First-principles data

trigonal Al3NiPt in P3m1, No. 156; SevenNet-0 (machine-learned potential); GH: 37.99 GPa; Young's modulus (Voigt–Reuss–Hill average): 104.3 GPa; single-crystal elastic constant C11: 186.8 GPa; single-crystal elastic constant C12: 114.3 GPa; single-crystal elastic constant C13: 97.85 GPa; single-crystal elastic constant C33: 239.1 GPa
hexagonal SiGe in P-6m2, No. 187; GFN1-xTB (tight binding); GH: 38.19 GPa; Young's modulus (Voigt–Reuss–Hill average): 98.57 GPa; single-crystal elastic constant C11: 134.6 GPa; single-crystal elastic constant C12: 57.80 GPa; single-crystal elastic constant C13: 43.30 GPa
cubic Co in Fm-3m, No. 225; EAM (force field); GH: 59.59 GPa; Young's modulus (Voigt–Reuss–Hill average): 160.6 GPa; single-crystal elastic constant C11: 212.2 GPa; single-crystal elastic constant C12: 156.4 GPa; single-crystal elastic constant C44: 98.43 GPa [experiment: Young's modulus 199.7 GPa (β (fcc), 298 K), C11 225 GPa (298 K), C12 160 GPa (298 K), C44 92 GPa (298 K); Co (hcp, P63/mmc): shear modulus 75.8 GPa]
In2GaN3 in Imm2; PET-MAD-S 1.6 (machine-learned potential); GH: 68.42 GPa; Young's modulus (Voigt–Reuss–Hill average): 178.4 GPa; Poisson's ratio from the Hill-averaged bulk and shear moduli: 0.304; HV (empirical estimate): 10.33 GPa; vL (polycrystal): 6.013 km s⁻¹; S-wave velocity of the polycrystalline material: 3.193 km s⁻¹